Calculated properties

Q: What does DFT (PBEsol) give for Zn₂GeSiP₄ (I4̄2m)?
A: The effective mass of electrons is 0.19 m_0.

Q: What does r²SCAN+D3(BJ)-ATM give for SrMgO₂ (P3₁21)?
A: The static εr is 11.

Task: estimate the r2SCAN meta-GGA result for AgCo₂BO₄ (I4̄2m) (remark: not the ground state).
Answer: effective mass of electrons 0.34 m_0

Task: estimate the DD-RSH-CAM result for AgAlS₂ (R3̄m) (biaxial ε∥ = +2%, (0001) plane).
Answer: calculated E_gap 3.1 eV
When unstrained AgAlS2 (I-42d) is measured, the band gap is 3.13 eV (single crystal, room-temperature gap).

Q: What does r2SCAN meta-GGA give for Lu₃InS₆ (R3)?
A: The formation energy from the elements is -1.9 eV/atom.

Q: What does r2SCAN meta-GGA give for wurtzite BAs (P63mc) (at 4 GPa) (remark: without LO-TO splitting)?
A: The highest-frequency Γ mode without LO–TO splitting is 733 cm⁻¹.
Experimentally, BAs (zinc blende, F-43m) at ambient pressure has a highest zone-centre phonon of 697.7 cm⁻¹ (single crystal, Raman spectroscopy).

Q: What does DFT (PBEsol) give for In₄BAs₂PSb₂ (Cm) (biaxial ε∥ = -2.4%, (001) plane)?
A: The lowest optical phonon frequency at Γ (imaginary shown as negative) is 19.84 cm⁻¹.

Task: estimate the SevenNet-0 (machine-learned potential) result for Mg₅HgSe₄Te₂ (P3m1).
Answer: lowest optical phonon frequency at Γ (imaginary shown as negative) 20.46 cm⁻¹

Q: What does r2SCAN meta-GGA give for Sc₃In₂YN₆ (P3̄m1)?
A: The lowest optical phonon frequency at Γ (imaginary shown as negative) is 77.43 cm⁻¹, the average lattice thermal conductivity at 300 K is 10.22 W m⁻¹ K⁻¹, the κL (⊥ c, 300 K) is 11.61 W m⁻¹ K⁻¹ and the κl,avg (300 K, no isotope scattering) is 10.23 W m⁻¹ K⁻¹.

Q: What does M05 give for Ca₂ThTe₄ (Cmmm)?
A: The calculated E_gap is 2.9 eV.

Q: What does evGW0@r²SCAN give for rock-salt RbH (Fm-3m)?
A: The calculated E_gap is 5.7 eV.
As measured, RbH (Fm-3m) has a band gap of 4.91 eV (powder, optical transmission).

Q: What does DFT (PBEsol) give for Ba₂SrMn₂O₈ (R3̄m) (biaxial ε∥ = +1.5%, (0001) plane)?
A: The volume is 15 Å³ per atom.

Task: estimate the mBEEF result for Ba₃MgO₄ (Pmmm).
Answer: volume 19 Å³ per atom

Q: What does r2SCAN meta-GGA give for Be₂Ge₂PAs₃ (C2)?
A: The effective mass of electrons is 0.32 m_0.

Q: What does DFT (PBEsol) give for Mg₃Co₂Cu (Cmmm)?
A: The lowest optical phonon frequency at Γ (imaginary shown as negative) is 71.07 cm⁻¹.

Q: What does SG4 give for NbIrGa (P6̄2m)?
A: The volume is 15 Å³ per atom.

Q: What does HSE06 hybrid DFT give for Ge11Si5 (P3m1)?
A: The calculated minimum vertical band gap is 0.887 eV.

Task: estimate the r2SCAN meta-GGA result for Ag2ZnSnS4 (Pc) (+1.5% biaxial strain in the (001) plane) (remark: without LO-TO splitting).
Answer: highest-frequency Γ mode without LO–TO splitting 347 cm⁻¹

Q: What does HSEsol give for MgPt (P4/mmm)?
A: The volume is 15 Å³ per atom.

Task: estimate the HSE06 hybrid DFT result for MgPt₅ (Cmmm) (+1.5% [100] uniaxial strain) (remark: without LO-TO splitting).
Answer: highest-frequency Γ mode without LO–TO splitting 289 cm⁻¹

Q: What does DFT-LDA give for Cu₂HgSiSeTe₃ (Cm) (-1.2% [100] uniaxial strain)?
A: The D(E) averaged from about 0.2 eV below to about 0.2 eV above EF is 0.032 states/eV per atom.

Q: What does optB86b-vdW give for Ba2VO4 (I4/mmm)?
A: The net magnetization is 0.1 Bohr magnetons per atom.

Q: What does MACE-MPA-0 (machine-learned potential) give for Sr₂TiAlO₆ (Fm3̄m)?
A: The lowest optical phonon frequency at Γ (imaginary shown as negative) is 125.3 cm⁻¹.

Q: What does r2SCAN meta-GGA give for Sc₆AlGaSi₄ (C2/m) (biaxial ε∥ = -0.8%, (001) plane)?
A: The D(E) averaged from about 0.4 eV below to about 0.4 eV above EF is 0.502 states/eV per atom, the E_strained − E_unstrained is 1.902 meV atom⁻¹ and the average in-plane stress (tensile positive) is -2.101 GPa.

Q: What does r²SCANh give for Lu₂S₂Te (P3̄m1) (at the lattice parameters of La₂S₂Te)?
A: The calculated E_gap is 2.5 eV.

Task: estimate the PET-OMat-S (machine-learned potential) result for Sc₂VZnN (P4/mmm).
Answer: volume 16 Å³ per atom

Task: estimate the r²SCAN+rVV10 result for SnGeBi2Te5 (R3m) (+0.8% uniaxial strain along [1-100]).
Answer: unit-cell edge length a 4.347 Å, c-axis lattice parameter 54.81 Å, mass density 6.961 g cm⁻³, average distance from each atom to its closest neighbor 3.004 Å, shortest Sn–neighbor distance in the first coordination shell 2.964 Å and maximum first-shell bond length around tin 2.972 Å

Q: What does r2SCAN meta-GGA give for SrSe₃ (P4̄2₁m)?
A: The calculated minimum vertical band gap is 1.449 eV.

Task: estimate the r2SCAN meta-GGA result for BaPdSnSi2 (I4mm).
Answer: volume 23 Å³ per atom

Q: What does DFT (PBEsol) give for ZrHf2Mo (P4/mmm)?
A: The Debye temperature from elastic wave velocities is 225.6 K.

Task: estimate the r²SCAN+SOC result for LiLuAg (P6̄2m).
Answer: volume 21 Å³ per atom

Task: estimate the DFT (PBEsol) result for TiRuIrPt (Pmmm).
Answer: formation energy from the elements -0.7 eV/atom